Calculated properties

Within HSE06 hybrid DFT, hexagonal Gd2O3 in P-3m1 is found to have a largest atomic spin magnetic moment of 6.844 μB. RaMoF6 in No. 166 (ε_biax = +2% in the (11-20) plane) was studied in r2SCANh, where its largest atomic spin magnetic moment equals 1.720 μB. PdF2-type NiF2 in No. 205 (all spins aligned parallel) was studied in DD-RSH-CAM, where its largest atomic spin magnetic moment equals 1.866 μB. In the lab, NiF2 (rutile, P42/mnm) shows an ordered moment of 2 μB (for Ni). MgV2O5 in No. 63 ([001]–[100] shear strain: +1.12%) was studied in HSE06 hybrid DFT, where its largest atomic spin magnetic moment equals 1.030 μB. Within HSE06 hybrid DFT, Ba2SrRuS6 in No. 87 (at a pressure of 3 GPa) is found to have a largest atomic spin magnetic moment of 0.000 μB. Mn3Pb3Se5Te in No. 156 was studied in MS0, where its largest atomic spin magnetic moment equals 4.523 μB. Within DFT (PBEsol), hexagonal U3O8 is found to have a largest atomic spin magnetic moment of 0.565 μB and a relative energy E_rel (reference: Cmmm structure) of -3.01 meV atom⁻¹. CuSnO2 in No. 12 was studied in r2SCAN+D3(BJ)-ATM, where its largest atomic spin magnetic moment equals 0.621 μB. Within DFT (PBEsol), LiMnAs in No. 129 (ε_biax = +1% in the (100) plane) is found to have a largest atomic spin magnetic moment of 3.462 μB, a total energy per atom referenced to zero strain of 1.021 meV atom⁻¹ and an average in-plane stress (tensile positive) of 1.078 GPa. Measurements on LiMnAs (P4/nmm) find an ordered moment of 3.72 μB (for Mn, at 1.6 K, by neutron diffraction, on a powder). Within r2SCAN meta-GGA, OsTlBr6 in No. 166 (fixed OsTlCl6 cell) is found to have a largest atomic spin magnetic moment of 1.650 μB. LuCo in Pm-3m was studied in DFT-LDA, where its largest atomic spin magnetic moment equals 0.375 μB. Cr2Te2BrI in Pmm2 (spins alternating (110) planes) was studied in r2SCAN+rVV10, where its largest atomic spin magnetic moment equals 3.251 μB and its energy difference ΔE relative to the ferromagnetically initialised solution equals 66.89 meV per Cr atom. KFeO3 in No. 148 was studied in DFT (PBEsol), where its largest atomic spin magnetic moment equals 2.103 μB. Within LDA+U, KMn3O6 in No. 12 is found to have a largest atomic spin magnetic moment of 3.379 μB. Within PBEsol+SOC, Tl2MnF6 in No. 164 is found to have a largest atomic spin magnetic moment of 2.683 μB and a largest magnitude of the atomic orbital moment μL of 0.024 μB. monoclinic FeNbO4 in P2/c (+2% biaxial strain in the (001) plane, other dimensions held) was studied in DFT (PBEsol), where its largest atomic spin magnetic moment equals 3.973 μB, its total energy per atom referenced to zero strain equals 10.17 meV atom⁻¹ and its average in-plane stress (tensile positive) equals 7.653 GPa. SrCu2NiF8 in P2/m was studied in HSE06 hybrid DFT (remark: not the ground state), where its largest atomic spin magnetic moment equals 1.809 μB. Within DFT (PBEsol), Li2NiPbO4 in No. 10 is found to have a largest atomic spin magnetic moment of 1.547 μB. Rb2MnFeC6N6 in Fm-3m (+0.5% uniaxial strain along [111]) was studied in HSE06 hybrid DFT, where its largest atomic spin magnetic moment equals 0.868 μB. Na2AuCoO4 in No. 6 (at a pressure of 4 GPa) was studied in HSE06 hybrid DFT, where its largest atomic spin magnetic moment equals 1.772 μB. Within r2SCAN+D3(BJ), CuS2C2O6F6 in P-1 (-1.5% uniaxial strain along [010]) is found to have a largest atomic spin magnetic moment of 0.743 μB, a total energy per atom referenced to zero strain of 0.629 meV atom⁻¹ and a σ_uniaxial (tensile > 0) of -0.540 GPa. Within WC, NaCrSe2 in No. 164 (at a pressure of 1.5 GPa) is found to have a largest atomic spin magnetic moment of 2.765 μB, a MCA energy (positive for easy-axis anisotropy) of 0.005 meV atom⁻¹, an E_MCA/V (easy axis positive) of 0.040 MJ/m³ and a mL (most magnetic element) of 0.001 μB. As measured, NaCrSe2 (R-3m) at ambient pressure has an ordered moment of 2.36 μB (for Cr, powder neutron diffraction). NaCrS2 in P-3m1 (on the lattice of NaRhS2) was studied in r2SCAN+SOC, where its largest atomic spin magnetic moment equals 3.076 μB and its largest magnitude of the atomic orbital moment μL equals 0.017 μB. When unstrained NaCrS2 (R-3m) is measured, the ordered moment is 2.48 μB (for Cr, powder neutron diffraction). AuCrTe2 in Cm (on the lattice of AgCrTe2) was studied in HSE06 hybrid DFT, where its largest atomic spin magnetic moment equals 3.383 μB. MnS2 in No. 186 (all spins aligned parallel) was studied in DFT-LDA, where its largest atomic spin magnetic moment equals 2.198 μB. Experiment gives MnS2 (pyrite, Pa-3) an ordered moment of 5 μB (for Mn). Within HISS, Pr2Fe2O3Se2 in I4/mmm (-1.5% biaxial strain in the (001) plane) is found to have a largest atomic spin magnetic moment of 3.279 μB. Within PBEsol+SOC, MgMnTeO6 in No. 149 (remark: not the ground state) is found to have a largest atomic spin magnetic moment of 2.644 μB and a largest magnitude of the atomic orbital moment μL of 0.020 μB. LaCmBr3Cl3 in No. 174 was studied in MVS, where its largest atomic spin magnetic moment equals 6.575 μB. Cd4MnSe4Te in I-4 was studied in r2SCANh, where its largest atomic spin magnetic moment equals 4.483 μB. Within PBEsol+SOC, Eu2Zn7Al in No. 115 is found to have a largest atomic spin magnetic moment of 6.436 μB and a largest magnitude of the atomic orbital moment μL of 0.472 μB. Within HSE06 hybrid DFT, pyrochlore Lu2V2O7 (at a pressure of 4 GPa) is found to have a largest atomic spin magnetic moment of 0.998 μB. In experiments on Lu2V2O7 (Fd-3m) at ambient pressure, the ordered moment is 0.95 μB (powder, for V, 5 K, SQUID saturation moment per V). Sr2CoB2O6 in No. 12 was studied in DFT (PBEsol), where its largest atomic spin magnetic moment equals 2.587 μB.